Calculated properties

Te₂V₂O₉ in Fdd2, No. 43 by PBE (remark: doubtful) => hole effective mass (harmonic mean over directions) 3.043 m₀
Al₃P₂As in Imm2, No. 44, with the lattice vectors of Ga₃P₂As by HSE06@PBE => calculated Eg^dir 2.245 eV
Sr₃HfZr₂O₉ in P4/mmm, No. 123, -1% [001] uniaxial strain by r2SCAN => mean strain normal to the load axis 0.185 %
Zn₅S₂SeTe₂ in C222₁, No. 20 by LDA => electron effective mass 0.11 m₀
aluminum oxide in R3̄, No. 148, -0.8% equibiaxial strain in (0001) by rigid-ion Morse (force field) => atomic volume 8.5 Å3/atom; vs expt.: unstrained Al2O3 (R-3c): volume 8.47 Å³/atom (diffraction)
In₃SbS₄ in I4̄2m, No. 121 by MACE-MPA-0 (machine-learned potential) (remark: doubtful: it relaxed to a cell whose proportions differ from the given one's by over 8%) => ΔHf -0.20 eV per atom
YNi₄Al in P6̄m2, No. 187, +1% equibiaxial strain in (101̄0) by SevenNet-0 (machine-learned potential) => atomic volume 14.4 Å3/atom
Al₂CTe in R3m, No. 160, -2% [11̄00] uniaxial strain by PBE => calculated energy band gap 0.00 eV
LiBiCr4O8 in I-4m2, +1.2% uniaxial strain along [100] by PBEsol => calculated energy band gap 1.02 eV
zinc telluride by PW91 => atomic volume 29.2 Å3/atom; vs expt.: volume 28.22 Å³/atom (diffraction)
KBiSn2O6 in Amm2, +2% uniaxial strain along [010], other dimensions held by PBE => average distance from each atom to its closest neighbor 2.168 Å, shortest center-to-vertex distance in the K coordination polyhedron 2.957 Å, maximum first-shell bond length around potassium 3.608 Å
SiSn in Imm2, +2.4% biaxial strain in the (001) plane by PBEsol => strain-induced change in total energy 8.994 meV/atom, half-trace of the in-plane stress tensor (compression negative) 2.173 GPa
LiBiO3 in C2/m by MACE-MPA-0 (machine-learned potential) => wavenumber of the lowest-lying optical phonon at the Brillouin zone centre (negative if imaginary) 85.05 cm⁻¹
ZnGeCSe in I2₁2₁2₁, No. 24, under an applied pressure of 20 GPa by PBEsol => length of lattice vector a 4.623 Å, lattice parameter b 4.923 Å, unit-cell parameter c 10.09 Å, density 6.621 g cm⁻³, average distance from each atom to its closest neighbor 2.006 Å, shortest center-to-vertex distance in the Ge coordination polyhedron 1.875 Å
KSbP₂O₈ in R3̄, No. 148 by r2SCAN+rVV10 => calculated Eg^dir 3.595 eV
lithium hydrogen sulfide in Ama2, No. 40 by r2SCAN (remark: without LO-TO splitting) => highest optical phonon frequency at Γ 2660 cm⁻¹